crystal & space group & system & functional & remark & result & expt. \\
\hline
SnHgCu2S3Te & Cm, no. 8 & - & DFT (PBEsol) & doubtful: the average over energy may be far from the value at the Fermi level itself, and can even change the other way & electronic density of states near the Fermi level (within about 0.2 eV) 0.069 states/eV per atom & - \\
δ-SnAu & P63/mmc, no. 194 & -1.5% strain applied along the [0001] axis & AM05 & - & volume 22.6 Å3/atom & unstrained SnAu (P63/mmc): volume = 22.35 Å³/atom (diffraction) \\
Re4EuGe2 & Pnnm, no. 58 & - & PBE+U & - & unit cell dimension a 7.561 angstrom; lattice parameter b 15.65 angstrom; c-axis length 4.233 angstrom & - \\
AuBe5-type Ni5U & - & under biaxial strain of +3% in the (111) plane & DFT (r2SCAN) & - & volume 12.9 Å3/atom & - \\
CdN4H8Cl2 & C2/m & - & hybrid DFT (HSE06) & - & volume 10.8 Å3/atom & - \\
RuGaCl6 & R-3 & - & hybrid DFT (HSE06) & - & theoretical energy band gap 1.64 eV & - \\
PaRu2In & Fm-3m & -0.8% biaxial strain in the (001) plane & DFT (PBEsol) & - & volume 18.0 Å3/atom & - \\
Cr2Te2BrI & Pmm2 & spins alternating (110) planes & hybrid DFT (HSE06) & - & theoretical energy band gap 0.74 eV & - \\